Relaxed structures from a DFT study of Au on Ge's site in GeSe (Pnma)

They can include metastable forms and reference structures, such as a clean host or a free molecule. Learned potentials proposed many of the starting structures, and made any amorphous part.

A periodic cell (AuGe23Se24, charge +1), relaxed in r2SCAN+rVV10 with forces of up to 0.13 eV/Å left:
48
Lattice="0 -3.7969 -9.0978 0 -11.3908 0 -10.9665 0 -4.5489" pbc="T T T"
Ge -9.693 -10.43 -13.069
Ge -9.743 -6.633 -13.03
Au -10.372 -14.234 -12.67
Se -9.315 -8.54 -11.44
Se -9.378 -12.16 -11.294
Se -9.392 -4.923 -11.251
Ge -6.882 -12.286 -10.919
Ge -6.78 -8.486 -10.857
Ge -6.884 -4.689 -10.919
Se -7.095 -10.391 -9.177
Se -7.043 -6.61 -9.156
Se -7.152 -2.795 -9.23
Se -3.591 -12.38 -9.076
Se -3.496 -4.785 -9.068
Se -3.71 -8.592 -9.05
Ge -9.578 -10.388 -8.715
Ge -9.525 -6.599 -8.721
Ge -9.614 -2.861 -8.699
Ge -4.058 -2.912 -7.515
Ge -4.151 -10.516 -7.417
Ge -4.126 -6.667 -7.434
Se -9.353 -12.33 -7.053
Se -9.326 -8.498 -6.989
Se -9.28 -4.73 -7.006
Se -1.729 -10.414 -6.671
Se -1.716 -6.678 -6.673
Se -1.646 -2.842 -6.671
Ge -6.848 -4.689 -6.301
Ge -7.044 -12.181 -6.099
Ge -6.999 -8.628 -6.103
Ge -1.332 -12.27 -5.003
Ge -1.321 -4.811 -4.984
Ge -1.444 -8.541 -4.946
Se -7.231 -6.581 -4.608
Se -7.283 -2.809 -4.613
Se -3.806 -12.419 -4.478
Se -7.87 -10.428 -4.477
Se -3.927 -8.59 -4.444
Se -3.783 -4.756 -4.443
Ge -4.133 -10.536 -2.768
Ge -4.159 -6.692 -2.772
Ge -4.077 -2.882 -2.74
Se -1.612 -10.439 -2.357
Se -1.64 -6.67 -2.214
Se -1.549 -2.858 -2.221
Ge -1.085 -8.623 -0.65
Ge -0.943 -0.863 -0.697
Ge -1.218 -4.767 -0.541

A periodic cell (AuGe23Se24, charge +3), relaxed in r2SCAN+rVV10 with forces of up to 0.11 eV/Å left:
48
Lattice="0 -3.7969 -9.0978 0 -11.3908 0 -10.9665 0 -4.5489" pbc="T T T"
Ge -9.95 -10.382 -12.901
Ge -9.971 -6.578 -12.922
Au -10.472 -14.136 -12.707
Se -9.399 -8.476 -11.297
Se -9.474 -4.796 -11.223
Se -9.421 -12.085 -11.109
Ge -6.815 -8.364 -11.053
Ge -6.925 -4.535 -11.061
Ge -6.86 -12.208 -11.025
Se -6.815 -10.268 -9.305
Se -6.906 -6.484 -9.333
Se -7.036 -2.706 -9.293
Se -3.512 -12.43 -9.064
Se -3.492 -4.854 -9.065
Se -3.534 -8.646 -9.049
Ge -9.215 -10.377 -8.843
Ge -9.35 -6.539 -8.849
Ge -9.505 -2.789 -8.765
Ge -4.072 -6.756 -7.459
Ge -4.095 -2.963 -7.528
Ge -4.062 -10.545 -7.431
Se -9.281 -8.478 -7.184
Se -9.325 -12.214 -7.132
Se -9.27 -4.707 -7.094
Se -1.667 -10.517 -6.613
Se -1.681 -6.75 -6.628
Se -1.694 -2.9 -6.644
Ge -6.887 -4.662 -6.214
Ge -7.045 -12.122 -6.059
Ge -6.982 -8.548 -6.062
Ge -1.286 -4.85 -4.969
Ge -1.349 -12.393 -4.929
Ge -1.374 -8.628 -4.919
Se -7.49 -6.538 -4.589
Se -7.495 -2.742 -4.605
Se -3.83 -12.518 -4.463
Se -7.962 -10.296 -4.484
Se -3.852 -8.683 -4.414
Se -3.744 -4.864 -4.418
Ge -4.129 -10.634 -2.768
Ge -4.065 -6.799 -2.73
Ge -4.069 -3.002 -2.736
Se -1.61 -10.531 -2.335
Se -1.549 -6.746 -2.186
Se -1.537 -2.91 -2.233
Ge -1.082 -8.73 -0.653
Ge -1.008 -0.953 -0.659
Ge -1.079 -4.804 -0.597

A periodic cell (AuGe23Se24, charge -1), relaxed in r2SCAN+rVV10:
48
Lattice="0 -3.7969 -9.0978 0 -11.3908 0 -10.9665 0 -4.5489" pbc="T T T"
Ge -9.654 -10.433 -13.007
Ge -9.665 -6.592 -13.004
Au -10.615 -14.272 -12.831
Se -9.263 -8.503 -11.393
Se -9.372 -12.212 -11.297
Se -9.323 -4.81 -11.308
Ge -6.908 -12.275 -10.907
Ge -6.865 -4.672 -10.936
Ge -6.753 -8.472 -10.805
Se -7.102 -2.804 -9.22
Se -7.04 -10.382 -9.138
Se -7.015 -6.583 -9.129
Se -3.545 -4.796 -9.059
Se -3.624 -12.419 -9.034
Se -3.724 -8.6 -9.031
Ge -9.542 -10.403 -8.75
Ge -9.516 -6.58 -8.744
Ge -9.564 -2.845 -8.719
Ge -4.175 -2.944 -7.451
Ge -4.119 -10.533 -7.385
Ge -4.09 -6.678 -7.397
Se -9.326 -12.328 -7.081
Se -9.344 -8.475 -7.008
Se -9.291 -4.71 -6.998
Se -1.665 -10.463 -6.673
Se -1.641 -6.685 -6.693
Se -1.751 -2.873 -6.587
Ge -6.875 -4.689 -6.275
Ge -6.969 -12.127 -6.17
Ge -6.984 -8.594 -6.207
Ge -1.357 -12.31 -4.964
Ge -1.386 -8.569 -4.976
Ge -1.308 -4.831 -4.968
Se -7.856 -10.398 -4.605
Se -7.227 -6.597 -4.601
Se -7.245 -2.768 -4.632
Se -3.859 -12.398 -4.48
Se -3.889 -8.578 -4.485
Se -3.784 -4.798 -4.423
Ge -4.202 -10.495 -2.802
Ge -4.141 -6.73 -2.749
Ge -4.085 -2.893 -2.745
Se -1.678 -10.448 -2.348
Se -1.627 -6.674 -2.211
Se -1.559 -2.869 -2.221
Ge -1.048 -0.851 -0.654
Ge -1.12 -8.67 -0.595
Ge -1.243 -4.775 -0.539

A periodic cell (AuGe23Se24, charge -3), relaxed in r2SCAN+rVV10 with forces of up to 0.28 eV/Å left:
48
Lattice="0 -3.7969 -9.0978 0 -11.3908 0 -10.9665 0 -4.5489" pbc="T T T"
Au -10.487 -14.258 -12.972
Ge -9.744 -10.396 -12.967
Ge -9.715 -6.604 -12.966
Se -9.342 -12.236 -11.326
Se -9.207 -8.49 -11.331
Se -9.306 -4.768 -11.327
Ge -6.886 -12.27 -10.901
Ge -6.831 -4.678 -10.919
Ge -6.673 -8.481 -10.763
Se -7.115 -2.794 -9.208
Se -7.022 -10.395 -9.1
Se -6.996 -6.556 -9.118
Se -3.426 -12.443 -9.014
Se -3.778 -8.61 -9.032
Se -3.399 -4.739 -8.979
Ge -9.55 -10.393 -8.775
Ge -9.519 -6.588 -8.801
Ge -9.602 -2.791 -8.72
Ge -3.996 -10.59 -7.391
Ge -3.995 -6.622 -7.378
Ge -4.051 -2.899 -7.37
Se -9.337 -12.295 -7.039
Se -9.302 -8.487 -7.044
Se -9.377 -4.694 -7.028
Se -1.614 -10.47 -6.604
Se -1.637 -6.685 -6.589
Se -1.736 -2.909 -6.398
Ge -6.942 -4.678 -6.31
Ge -6.879 -12.172 -6.235
Ge -6.883 -8.542 -6.244
Ge -1.447 -8.551 -4.905
Ge -1.45 -12.379 -4.848
Se -7.472 -10.376 -4.647
Se -7.308 -6.584 -4.635
Se -4.11 -4.855 -4.627
Ge -1.566 -4.797 -4.586
Se -7.28 -2.777 -4.634
Se -3.951 -12.324 -4.459
Se -3.957 -8.635 -4.478
Ge -4.329 -2.954 -2.902
Ge -4.311 -6.702 -2.846
Ge -4.124 -10.488 -2.68
Se -1.855 -6.667 -2.381
Se -1.887 -2.967 -2.43
Se -1.569 -10.446 -2.344
Ge -1.406 -4.794 -0.768
Ge -0.809 -8.787 -0.572
Ge -0.754 -0.786 -0.644

A periodic cell (AuGe23Se24, charge -2, atomic moments summing to 0.7 μB), relaxed in r2SCAN+rVV10 with forces of up to 0.15 eV/Å left:
48
Lattice="0 -3.7969 -9.0978 0 -11.3908 0 -10.9665 0 -4.5489" pbc="T T T"
Ge -9.728 -10.421 -13.007
Ge -9.718 -6.589 -13.001
Au -10.569 -14.243 -12.905
Se -9.262 -8.5 -11.388
Se -9.383 -12.223 -11.321
Se -9.334 -4.785 -11.328
Ge -6.912 -12.276 -10.928
Ge -6.855 -4.672 -10.948
Ge -6.73 -8.479 -10.803
Se -7.099 -2.796 -9.229
Se -7.045 -10.389 -9.137
Se -7.007 -6.573 -9.142
Se -3.474 -12.426 -9.01
Se -3.709 -8.595 -9.027
Se -3.408 -4.763 -9.008
Ge -9.56 -10.402 -8.769
Ge -9.52 -6.59 -8.789
Ge -9.58 -2.817 -8.741
Ge -4.039 -10.549 -7.389
Ge -4.009 -6.645 -7.383
Ge -4.084 -2.92 -7.403
Se -9.333 -12.321 -7.067
Se -9.319 -8.488 -7.037
Se -9.333 -4.707 -7.035
Se -1.65 -10.462 -6.613
Se -1.64 -6.684 -6.587
Se -1.748 -2.884 -6.451
Ge -6.921 -4.686 -6.3
Ge -6.918 -12.174 -6.221
Ge -6.927 -8.56 -6.247
Ge -1.443 -12.346 -4.878
Ge -1.443 -8.57 -4.893
Ge -1.469 -4.827 -4.724
Se -7.619 -10.386 -4.649
Se -7.293 -6.59 -4.632
Se -7.289 -2.785 -4.634
Se -3.955 -8.615 -4.47
Se -3.993 -4.824 -4.505
Se -3.936 -12.356 -4.429
Ge -4.235 -6.717 -2.78
Ge -4.163 -2.922 -2.776
Ge -4.175 -10.489 -2.707
Se -1.623 -10.435 -2.35
Se -1.676 -2.938 -2.351
Se -1.733 -6.662 -2.333
Ge -1.281 -4.797 -0.686
Ge -0.935 -8.744 -0.572
Ge -0.861 -0.783 -0.648

A periodic cell (AuGe23Se24, charge +2, atomic moments summing to 0.7 μB), relaxed in r2SCAN+rVV10 with forces of up to 0.12 eV/Å left:
48
Lattice="0 -3.7969 -9.0978 0 -11.3908 0 -10.9665 0 -4.5489" pbc="T T T"
Ge -9.705 -10.386 -13.009
Ge -9.755 -6.588 -13.018
Au -10.43 -14.134 -12.752
Se -9.28 -8.478 -11.393
Se -9.414 -4.797 -11.297
Se -9.325 -12.117 -11.227
Ge -6.887 -4.563 -10.992
Ge -6.818 -12.227 -10.92
Ge -6.737 -8.405 -10.907
Ge -1.224 -8.609 -9.596
Se -6.957 -10.299 -9.199
Se -6.984 -6.484 -9.243
Se -7.089 -2.732 -9.237
Se -3.606 -4.851 -9.056
Se -3.57 -12.464 -9.033
Se -3.711 -8.64 -9.049
Ge -9.423 -10.374 -8.777
Ge -9.451 -6.526 -8.767
Ge -9.563 -2.786 -8.708
Ge -4.115 -2.978 -7.454
Ge -4.125 -10.568 -7.41
Ge -4.166 -6.74 -7.418
Se -9.329 -12.252 -7.077
Se -9.283 -8.45 -7.088
Se -9.265 -4.675 -7.037
Se -1.691 -10.49 -6.695
Se -1.716 -6.718 -6.717
Se -1.682 -2.896 -6.666
Ge -6.836 -4.659 -6.273
Ge -6.999 -12.124 -6.11
Ge -6.947 -8.579 -6.116
Ge -1.305 -12.349 -5.008
Ge -1.355 -8.594 -5.018
Ge -1.273 -4.865 -5.011
Se -7.259 -6.548 -4.605
Se -7.299 -2.741 -4.622
Se -3.789 -12.466 -4.505
Se -7.877 -10.335 -4.531
Se -3.831 -8.653 -4.454
Se -3.725 -4.85 -4.418
Ge -4.152 -10.583 -2.812
Ge -4.11 -6.79 -2.755
Ge -4.085 -2.943 -2.778
Se -1.653 -10.537 -2.336
Se -1.584 -2.921 -2.187
Se -1.606 -6.746 -2.129
Ge -1.125 -8.765 -0.655
Ge -1.112 -0.959 -0.632

A periodic cell (AuGe23Se24, charge +1), relaxed in r2SCAN+rVV10 with forces of up to 0.15 eV/Å left:
48
Lattice="0 -3.7969 -9.0978 0 -11.3908 0 -10.9665 0 -4.5489" pbc="T T T"
Ge -9.678 -10.243 -12.961
Ge -9.769 -6.548 -12.882
Se -9.47 -12.168 -11.313
Se -9.163 -8.432 -11.28
Se -9.312 -4.747 -11.21
Ge -6.91 -12.299 -10.948
Ge -6.625 -8.443 -10.778
Ge -6.809 -4.663 -10.825
Ge -1.276 -8.578 -9.578
Ge -1.267 -4.827 -9.595
Se -6.962 -10.409 -9.162
Se -7.082 -2.726 -9.172
Se -6.907 -6.547 -9.065
Se -3.754 -8.647 -9.02
Se -3.731 -4.855 -9.001
Se -3.672 -12.472 -8.936
Ge -9.409 -6.417 -8.924
Ge -9.441 -10.423 -8.836
Ge -9.581 -2.768 -8.718
Ge -4.079 -10.53 -7.315
Ge -4.089 -6.763 -7.334
Ge -4.082 -3.016 -7.276
Se -9.411 -12.235 -7.056
Se -9.383 -8.538 -7.119
Se -9.336 -4.681 -7.069
Se -1.627 -10.528 -6.726
Se -1.621 -6.73 -6.689
Se -1.632 -2.954 -6.683
Ge -6.886 -8.494 -6.261
Ge -6.917 -4.626 -6.286
Ge -7.046 -12.179 -6.248
Ge -1.373 -12.429 -5.023
Ge -1.332 -8.635 -5.012
Ge -1.334 -4.829 -4.994
Se -7.612 -10.281 -4.576
Au -9.967 -9.289 -4.632
Se -7.251 -6.536 -4.637
Se -7.347 -2.705 -4.627
Se -3.873 -12.441 -4.514
Se -3.836 -8.641 -4.512
Se -3.806 -4.875 -4.44
Ge -4.223 -10.536 -2.836
Ge -4.12 -6.791 -2.777
Ge -4.137 -2.939 -2.791
Se -1.728 -10.566 -2.238
Se -1.593 -6.746 -2.157
Se -1.648 -2.91 -2.184
Ge -1.363 -8.706 -0.669

A periodic cell (AuGe23Se24, atomic moments summing to 0.7 μB), relaxed in r2SCAN+rVV10 with forces of up to 0.21 eV/Å left:
48
Lattice="0 -3.7969 -9.0978 0 -11.3908 0 -10.9665 0 -4.5489" pbc="T T T"
Ge -9.61 -10.338 -12.924
Ge -9.674 -6.547 -12.897
Se -9.111 -8.441 -11.283
Se -9.262 -4.706 -11.285
Se -9.349 -12.169 -11.215
Ge -6.844 -12.299 -10.87
Ge -6.808 -4.67 -10.854
Ge -6.593 -8.457 -10.743
Ge -1.204 -8.631 -9.582
Se -6.921 -10.399 -9.102
Se -6.885 -6.553 -9.061
Se -7.049 -2.772 -9.145
Se -3.677 -8.671 -8.971
Se -3.631 -4.895 -8.976
Se -3.668 -12.507 -8.907
Ge -9.391 -6.484 -8.856
Ge -9.42 -10.392 -8.815
Ge -9.541 -2.804 -8.686
Ge -4.026 -10.556 -7.269
Ge -4.01 -6.785 -7.292
Ge -4.016 -3.074 -7.249
Se -9.265 -8.469 -7.114
Se -9.368 -12.257 -7.042
Se -9.286 -4.703 -7.009
Se -1.575 -10.564 -6.665
Se -1.564 -2.978 -6.65
Se -1.549 -6.77 -6.647
Ge -6.874 -4.658 -6.263
Ge -7.011 -12.167 -6.214
Ge -6.857 -8.524 -6.229
Ge -1.341 -12.47 -4.973
Ge -1.251 -4.861 -4.968
Ge -1.322 -8.673 -4.946
Se -7.65 -10.309 -4.571
Au -10.082 -9.382 -4.554
Se -7.189 -6.564 -4.593
Se -7.266 -2.735 -4.612
Se -3.859 -12.484 -4.523
Se -3.847 -8.662 -4.513
Se -3.753 -4.898 -4.435
Ge -4.246 -10.584 -2.843
Ge -4.145 -6.806 -2.779
Ge -4.11 -2.974 -2.786
Se -1.746 -10.594 -2.281
Se -1.606 -6.784 -2.156
Se -1.608 -2.95 -2.18
Ge -1.375 -8.758 -0.672
Ge -1.168 -1.038 -0.541

A periodic cell (AuGe23Se24, atomic moments summing to 0.7 μB), relaxed in r2SCAN+rVV10:
48
Lattice="0 -3.7969 -9.0978 0 -11.3908 0 -10.9665 0 -4.5489" pbc="T T T"
Au -9.479 -14.241 -12.248
Se -9.197 -8.556 -11.543
Se -9.355 -5.114 -11.374
Se -9.273 -11.989 -11.349
Ge -6.852 -4.803 -10.86
Ge -6.811 -12.254 -10.814
Ge -6.707 -8.531 -10.82
Ge -1.306 -12.375 -9.606
Ge -1.301 -8.598 -9.619
Se -7.185 -2.847 -9.22
Se -7.087 -10.378 -9.09
Se -7.03 -6.667 -9.113
Se -3.778 -12.427 -9.024
Se -3.767 -8.622 -9.025
Se -3.743 -4.817 -9.017
Ge -9.577 -10.41 -8.561
Ge -9.512 -6.723 -8.581
Ge -9.624 -2.863 -8.592
Ge -4.136 -6.735 -7.357
Ge -4.14 -10.536 -7.344
Ge -4.084 -2.937 -7.344
Se -9.283 -12.334 -6.917
Se -9.226 -4.783 -6.943
Se -9.248 -8.561 -6.815
Se -1.661 -10.47 -6.731
Se -1.663 -6.708 -6.724
Se -1.598 -2.886 -6.747
Ge -6.731 -4.717 -6.368
Ge -6.825 -12.273 -6.288
Ge -6.753 -8.596 -6.248
Ge -1.301 -12.358 -5.063
Ge -1.268 -4.803 -5.067
Ge -1.344 -8.586 -5.031
Se -7.01 -6.612 -4.661
Se -7.086 -2.835 -4.688
Se -7.21 -10.458 -4.623
Se -3.771 -12.407 -4.498
Se -3.814 -8.623 -4.463
Se -3.743 -4.792 -4.496
Ge -9.488 -6.606 -4.145
Ge -9.564 -2.945 -4.146
Ge -4.144 -10.534 -2.784
Ge -4.165 -6.7 -2.828
Ge -4.112 -2.918 -2.82
Se -1.655 -10.483 -2.194
Se -1.677 -6.696 -2.193
Se -1.629 -2.898 -2.202
Ge -1.267 -0.993 -0.527

A periodic cell (AuGe23Se24, charge -1), relaxed in r2SCAN+rVV10:
48
Lattice="0 -3.7969 -9.0978 0 -11.3908 0 -10.9665 0 -4.5489" pbc="T T T"
Au -10.726 -14.445 -12.827
Se -9.341 -12.423 -11.538
Se -9.186 -8.632 -11.515
Se -9.254 -4.879 -11.407
Ge -6.871 -12.379 -11.043
Ge -6.692 -8.585 -10.955
Ge -6.791 -4.793 -10.968
Se -6.99 -10.499 -9.286
Se -7 -2.873 -9.306
Se -6.906 -6.69 -9.246
Se -3.526 -4.793 -9.07
Se -3.524 -12.41 -9.033
Se -3.557 -8.6 -9.029
Ge -9.396 -6.726 -8.761
Ge -9.454 -10.505 -8.707
Ge -9.444 -2.872 -8.7
Ge -4.148 -2.925 -7.457
Ge -3.988 -10.531 -7.396
Ge -3.918 -6.699 -7.357
Se -9.144 -4.815 -7.054
Se -9.083 -12.381 -7.02
Se -9.131 -8.621 -6.996
Se -1.502 -6.648 -6.652
Se -1.579 -10.473 -6.641
Se -1.757 -2.863 -6.498
Ge -6.622 -12.34 -6.308
Ge -6.665 -8.588 -6.327
Ge -6.728 -4.766 -6.308
Ge -1.366 -12.29 -4.875
Ge -1.316 -8.588 -4.935
Ge -1.296 -4.787 -4.9
Se -7.055 -10.47 -4.682
Se -7.119 -6.681 -4.662
Se -7.108 -2.872 -4.651
Se -3.843 -8.499 -4.585
Se -3.862 -12.475 -4.53
Se -3.753 -4.797 -4.356
Ge -9.585 -6.758 -4.063
Ge -9.573 -2.873 -4.007
Ge -4.784 -10.493 -3.186
Ge -4.007 -6.753 -2.72
Ge -3.979 -2.872 -2.683
Se -1.821 -10.409 -2.406
Se -1.495 -6.686 -2.236
Se -1.426 -2.805 -2.185
Ge -1.049 -8.763 -0.66
Ge -1.155 -0.688 -0.749
Ge -1.076 -4.785 -0.543

A periodic cell (AuGe23Se24, charge -1), relaxed in r2SCAN+rVV10 with forces of up to 0.19 eV/Å left:
48
Lattice="0 -3.7969 -9.0978 0 -11.3908 0 -10.9665 0 -4.5489" pbc="T T T"
Ge -9.689 -6.492 -12.953
Ge -9.613 -10.375 -12.935
Se -9.335 -4.615 -11.397
Se -9.196 -8.408 -11.338
Se -9.32 -12.141 -11.191
Ge -6.907 -4.61 -10.944
Ge -6.866 -12.233 -10.838
Ge -6.705 -8.411 -10.776
Se -7.112 -2.767 -9.178
Se -6.992 -10.326 -9.1
Se -6.966 -6.488 -9.143
Se -3.687 -8.645 -8.987
Se -3.639 -4.866 -9.01
Se -3.75 -12.487 -8.947
Ge -9.51 -10.318 -8.788
Ge -9.465 -6.479 -8.819
Ge -9.589 -2.78 -8.685
Ge -4.08 -10.525 -7.3
Ge -4.066 -6.747 -7.322
Ge -4.087 -3.057 -7.293
Se -9.243 -8.364 -7.107
Se -9.399 -12.244 -7.047
Se -9.31 -4.665 -6.986
Se -1.629 -10.539 -6.668
Se -1.598 -6.75 -6.681
Se -1.635 -2.958 -6.662
Ge -6.888 -8.487 -6.262
Ge -6.905 -4.621 -6.258
Ge -7.032 -12.102 -6.24
Ge -1.402 -12.454 -4.987
Ge -1.379 -8.649 -4.957
Ge -1.253 -4.848 -5.009
Se -7.727 -10.275 -4.636
Se -7.193 -6.541 -4.585
Se -7.286 -2.697 -4.629
Se -3.923 -12.493 -4.545
Au -10.254 -9.461 -4.46
Se -3.909 -8.623 -4.531
Se -3.768 -4.865 -4.428
Ge -4.338 -10.576 -2.892
Ge -4.202 -6.772 -2.793
Ge -4.147 -2.964 -2.775
Se -1.836 -10.582 -2.376
Se -1.644 -6.771 -2.173
Se -1.625 -2.93 -2.204
Ge -1.459 -8.782 -0.746
Ge -1.164 -0.982 -0.612
Ge -1.198 -4.816 -0.507

A periodic cell (AuGe23Se24, charge -2, atomic moments summing to 0.6 μB), relaxed in r2SCAN+rVV10 with forces of up to 0.14 eV/Å left:
48
Lattice="0 -3.7969 -9.0978 0 -11.3908 0 -10.9665 0 -4.5489" pbc="T T T"
Ge -9.662 -10.461 -13.019
Ge -9.66 -6.617 -13.009
Au -10.608 -14.272 -12.806
Se -9.227 -8.533 -11.397
Se -9.346 -12.264 -11.333
Se -9.304 -4.812 -11.331
Ge -6.82 -4.698 -10.95
Ge -6.871 -12.316 -10.94
Ge -6.703 -8.513 -10.818
Se -6.998 -10.424 -9.151
Se -6.959 -6.609 -9.152
Se -7.055 -2.827 -9.23
Se -3.447 -12.45 -8.989
Se -3.631 -8.619 -9.018
Se -3.376 -4.788 -9
Ge -9.499 -10.438 -8.714
Ge -9.457 -6.639 -8.747
Ge -9.524 -2.84 -8.701
Ge -3.995 -10.561 -7.376
Ge -3.951 -6.681 -7.368
Ge -4.081 -2.951 -7.403
Se -9.239 -12.349 -7.027
Se -9.232 -8.53 -6.997
Se -9.252 -4.742 -7.011
Se -1.606 -10.487 -6.601
Se -1.584 -6.696 -6.572
Se -1.754 -2.907 -6.413
Ge -6.835 -4.711 -6.268
Ge -6.798 -12.211 -6.196
Ge -6.815 -8.591 -6.221
Ge -1.396 -12.362 -4.854
Ge -1.372 -8.593 -4.889
Ge -1.418 -4.843 -4.694
Se -7.478 -10.417 -4.638
Se -7.215 -6.623 -4.608
Se -7.213 -2.816 -4.604
Se -3.935 -4.853 -4.458
Se -3.88 -12.383 -4.407
Se -3.881 -8.622 -4.448
Ge -4.143 -10.507 -2.712
Ge -4.138 -6.746 -2.729
Ge -4.096 -2.95 -2.734
Se -1.585 -10.453 -2.322
Se -1.635 -6.682 -2.32
Se -1.604 -2.949 -2.333
Ge -1.192 -4.812 -0.669
Ge -0.848 -0.787 -0.613
Ge -0.914 -8.771 -0.531

A periodic cell (AuGe23Se24, charge +1), relaxed in r2SCAN+rVV10 with forces of up to 0.21 eV/Å left:
48
Lattice="0 -3.7969 -9.0978 0 -11.3908 0 -10.9665 0 -4.5489" pbc="T T T"
Ge -9.749 -10.277 -12.909
Ge -9.85 -6.542 -12.853
Se -9.432 -12.115 -11.211
Se -9.178 -8.418 -11.238
Se -9.355 -4.733 -11.21
Ge -6.883 -12.256 -10.919
Ge -6.854 -4.613 -10.896
Ge -6.617 -8.402 -10.809
Se -7.074 -2.718 -9.179
Se -6.897 -10.339 -9.146
Se -6.855 -6.488 -9.115
Se -3.7 -8.659 -9.007
Se -3.646 -4.886 -8.999
Se -3.688 -12.491 -8.938
Ge -9.366 -10.36 -8.899
Ge -9.334 -6.448 -8.925
Ge -9.575 -2.743 -8.751
Ge -4.055 -10.541 -7.307
Ge -4.038 -6.778 -7.328
Ge -4.044 -3.057 -7.281
Se -9.386 -8.464 -7.18
Se -9.421 -12.175 -7.112
Se -9.354 -4.681 -7.1
Se -1.623 -10.544 -6.674
Se -1.61 -2.964 -6.662
Se -1.599 -6.764 -6.639
Ge -6.953 -4.617 -6.278
Ge -7.077 -12.145 -6.223
Ge -6.928 -8.481 -6.216
Ge -1.419 -12.455 -4.98
Ge -1.346 -4.839 -4.965
Ge -1.387 -8.667 -4.935
Se -7.694 -10.26 -4.553
Au -10.072 -9.314 -4.592
Se -7.322 -6.511 -4.616
Se -7.432 -2.689 -4.64
Se -3.931 -12.46 -4.534
Se -3.907 -8.651 -4.517
Se -3.835 -4.879 -4.458
Ge -4.266 -10.563 -2.835
Ge -4.166 -6.787 -2.782
Ge -4.141 -2.952 -2.799
Se -1.759 -10.573 -2.283
Se -1.63 -6.771 -2.19
Se -1.635 -2.929 -2.227
Ge -1.4 -8.728 -0.694
Ge -1.194 -1.043 -0.568
Ge -1.239 -4.812 -0.529

A periodic cell (AuGe23Se24, charge -1), relaxed in r2SCAN+rVV10:
48
Lattice="0 -3.7969 -9.0978 0 -11.3908 0 -10.9665 0 -4.5489" pbc="T T T"
Au -9.582 -14.207 -12.127
Se -9.209 -8.525 -11.568
Se -9.364 -5.098 -11.375
Se -9.344 -11.947 -11.32
Ge -6.888 -4.786 -10.862
Ge -6.885 -12.224 -10.844
Ge -6.748 -8.507 -10.828
Ge -1.296 -12.429 -9.582
Ge -1.28 -8.596 -9.589
Ge -1.283 -4.768 -9.598
Se -7.173 -2.823 -9.223
Se -3.796 -12.42 -9.069
Se -7.1 -10.358 -9.108
Se -3.764 -8.629 -9.056
Se -7.055 -6.658 -9.122
Se -3.777 -4.856 -9.076
Ge -9.606 -2.843 -8.583
Ge -9.587 -10.398 -8.501
Ge -9.538 -6.723 -8.525
Ge -4.148 -10.541 -7.38
Ge -4.142 -6.75 -7.38
Ge -4.236 -2.963 -7.428
Se -9.226 -12.332 -6.898
Se -9.196 -4.76 -6.926
Se -9.209 -8.56 -6.768
Se -1.757 -2.918 -6.765
Se -1.668 -10.509 -6.748
Se -1.656 -6.71 -6.745
Ge -6.715 -12.228 -6.302
Ge -6.709 -4.735 -6.313
Ge -6.68 -8.591 -6.25
Ge -1.302 -12.421 -5.094
Ge -1.279 -8.612 -5.069
Ge -1.29 -4.796 -5.095
Se -7.041 -2.811 -4.67
Se -7.061 -10.43 -4.64
Se -7.008 -6.623 -4.607
Se -3.766 -12.432 -4.512
Se -3.753 -8.616 -4.487
Se -3.748 -4.839 -4.475
Ge -9.519 -2.892 -4.169
Ge -9.495 -6.597 -4.146
Ge -4.216 -10.542 -2.859
Ge -4.086 -6.743 -2.79
Ge -4.091 -2.938 -2.816
Se -1.691 -10.501 -2.186
Se -1.605 -6.714 -2.165
Se -1.61 -2.898 -2.171

A periodic cell (AuGe23Se24, atomic moments summing to 0.7 μB), relaxed in r2SCAN+rVV10 with forces of up to 0.23 eV/Å left:
48
Lattice="0 -3.7969 -9.0978 0 -11.3908 0 -10.9665 0 -4.5489" pbc="T T T"
Ge -9.679 -10.329 -12.93
Ge -9.767 -6.513 -12.9
Se -9.176 -8.413 -11.293
Se -9.328 -4.664 -11.314
Se -9.376 -12.13 -11.206
Ge -6.874 -12.252 -10.88
Ge -6.872 -4.619 -10.907
Ge -6.651 -8.41 -10.786
Se -7.09 -2.739 -9.171
Se -6.945 -10.342 -9.121
Se -6.917 -6.501 -9.111
Se -3.692 -8.652 -8.994
Se -3.636 -4.878 -9.002
Se -3.719 -12.484 -8.94
Ge -9.443 -10.338 -8.864
Ge -9.416 -6.458 -8.879
Ge -9.583 -2.768 -8.724
Ge -4.068 -10.531 -7.298
Ge -4.039 -6.763 -7.323
Ge -4.055 -3.058 -7.282
Se -9.307 -8.412 -7.158
Se -9.419 -12.211 -7.09
Se -9.34 -4.67 -7.038
Se -1.628 -10.545 -6.662
Se -1.612 -2.962 -6.66
Se -1.591 -6.753 -6.65
Ge -6.937 -4.618 -6.275
Ge -7.073 -12.127 -6.235
Ge -6.915 -8.488 -6.247
Ge -1.416 -12.457 -4.976
Ge -1.294 -4.84 -4.978
Ge -1.385 -8.66 -4.937
Se -7.724 -10.268 -4.598
Au -10.167 -9.378 -4.551
Se -7.261 -6.529 -4.611
Se -7.361 -2.694 -4.637
Se -3.929 -12.47 -4.536
Se -3.913 -8.637 -4.531
Se -3.8 -4.873 -4.451
Ge -4.305 -10.562 -2.856
Ge -4.189 -6.778 -2.793
Ge -4.139 -2.959 -2.789
Se -1.799 -10.573 -2.322
Se -1.648 -6.771 -2.179
Se -1.628 -2.927 -2.212
Ge -1.429 -8.749 -0.706
Ge -1.17 -1.012 -0.585
Ge -1.217 -4.815 -0.516
